Simulation summary

CuFe3O6 (R3), compare: mixture / PBEsol / V_PBEsol 9.10 Å3/atom / formation energy calculated with the PBEsol functional -1.150 eV atom⁻¹ / maximum local magnetic moment (PBEsol) 3.12 μB
RbMnFeS₃ (C222₁), compare: mixture / PBEsol / V_PBEsol 22.04 Å3/atom / formation energy calculated with the PBEsol functional -0.809 eV atom⁻¹ / maximum local magnetic moment (PBEsol) 2.22 μB
Ta₂CN₂ (P3̄m1), compare: mixture / PBEsol / V_PBEsol 13.02 Å3/atom / formation energy calculated with the PBEsol functional -0.687 eV atom⁻¹
Ca(BH₄)₂ (P3₁21), compare: structure / PBEsol / V_PBEsol 11.23 Å3/atom / formation energy calculated with the PBEsol functional -0.349 eV atom⁻¹
ordered W₀.₅Mo₀.₅Te₂ (Pmma), compare: mixture / PBEsol / V_PBEsol 24.77 Å3/atom / formation energy calculated with the PBEsol functional -0.189 eV atom⁻¹
CaNi₃O₆ (C2/m), compare: mixture / PBEsol / V_PBEsol 11.38 Å3/atom / formation energy calculated with the PBEsol functional -1.307 eV atom⁻¹ / maximum local magnetic moment (PBEsol) 0.81 μB
Tl2PbCdSe4 (C2), compare: mixture / PBEsol / V_PBEsol 26.37 Å3/atom / formation energy calculated with the PBEsol functional -0.342 eV atom⁻¹
Hf₃Co₄NiB₂ (P4/mbm), compare: elements / PBEsol / V_PBEsol 11.89 Å3/atom / formation energy calculated with the PBEsol functional -0.579 eV atom⁻¹ / maximum local magnetic moment (PBEsol) 0.00 μB
NaFePd2O6 (C2/m), compare: mixture / PBEsol / V_PBEsol 12.62 Å3/atom / formation energy calculated with the PBEsol functional -0.881 eV atom⁻¹ / maximum local magnetic moment (PBEsol) 1.14 μB
Cu₂IrO₃ (C2/m), compare: mixture / PBEsol / V_PBEsol 11.65 Å3/atom / formation energy calculated with the PBEsol functional -0.506 eV atom⁻¹ / maximum local magnetic moment (PBEsol) 0.61 μB
CrO₂F₂ (Fdd2), compare: mixture / PBEsol / V_PBEsol 22.22 Å3/atom / formation energy calculated with the PBEsol functional -1.960 eV atom⁻¹; vs experimental value: CrO2F2 (P21/c): volume = 12.49 Å³/atom (153 K, diffraction)
K3O(N3) (P4/mbm), compare: mixture / PBEsol / V_PBEsol 20.60 Å3/atom / formation energy calculated with the PBEsol functional -0.559 eV atom⁻¹
orthorhombic-II HfO₂, compare: structure / PBEsol / V_PBEsol 9.79 Å3/atom / formation energy calculated with the PBEsol functional -3.474 eV atom⁻¹; vs experimental value: HfO2 (P21/c): volume = 11.53 Å³/atom (diffraction); HfO2 (phase not stated): formation enthalpy = -1114 kJ/mol (298 K)
Sr(OH)F·H₂O (Pmc2₁), compare: mixture / PBEsol / V_PBEsol 9.87 Å3/atom / formation energy calculated with the PBEsol functional -1.990 eV atom⁻¹
Th₇Ni₃As₁₄ (Imm2), compare: mixture / PBEsol / V_PBEsol 21.22 Å3/atom / formation energy calculated with the PBEsol functional -1.001 eV atom⁻¹
BaHgSn (P63/mmc), compare: mixture / PBEsol / V_PBEsol 32.58 Å3/atom / formation energy calculated with the PBEsol functional -0.640 eV atom⁻¹; vs experimental value: volume = 33.17 Å³/atom (diffraction)
HgHfO₃ (R3̄c), compare: mixture / PBEsol / V_PBEsol 12.93 Å3/atom / formation energy calculated with the PBEsol functional -2.199 eV atom⁻¹
LiH₆AsO₆ (R3), compare: mixture / PBEsol / V_PBEsol 7.25 Å3/atom / formation energy calculated with the PBEsol functional -1.274 eV atom⁻¹
rhombohedral LaGaO₃ (R3̄c), compare: mixture / PBEsol / V_PBEsol 11.69 Å3/atom / formation energy calculated with the PBEsol functional -2.768 eV atom⁻¹; vs experimental value: volume = 11.91 Å³/atom (diffraction)
monoclinic Li₃BN₂, compare: elements / PBEsol / V_PBEsol 9.19 Å3/atom / formation energy calculated with the PBEsol functional -0.869 eV atom⁻¹; vs experimental value: Li3BN2 (P42/mnm): volume = 9.45 Å³/atom (diffraction), formation enthalpy = -534.5 kJ/mol (high-temperature oxide melt drop solution calorimetry)
GeB₄O₈ (C2/c), compare: mixture / PBEsol / V_PBEsol 11.03 Å3/atom / formation energy calculated with the PBEsol functional -2.228 eV atom⁻¹
amakinite (Fe(OH)₂), compare: mixture / PBEsol / V_PBEsol 7.77 Å3/atom / formation energy calculated with the PBEsol functional -0.924 eV atom⁻¹ / maximum local magnetic moment (PBEsol) 3.40 μB; vs experimental value: formation enthalpy = -569 kJ/mol, or -1.179 eV/atom (298 K, precipitate); Fe(OH)2 (Cmcm): volume = 7.45 Å³/atom (diffraction)
double perovskite Ba2ScNbO6 (Fm-3m), compare: mixture / PBEsol / V_PBEsol 13.72 Å3/atom / formation energy calculated with the PBEsol functional -3.226 eV atom⁻¹
Na₂SO₃ (P3̄), compare: mixture / PBEsol / V_PBEsol 13.17 Å3/atom / formation energy calculated with the PBEsol functional -1.729 eV atom⁻¹; vs experimental value: volume = 13.10 Å³/atom (diffraction), formation enthalpy = -1100.8 kJ/mol (298 K)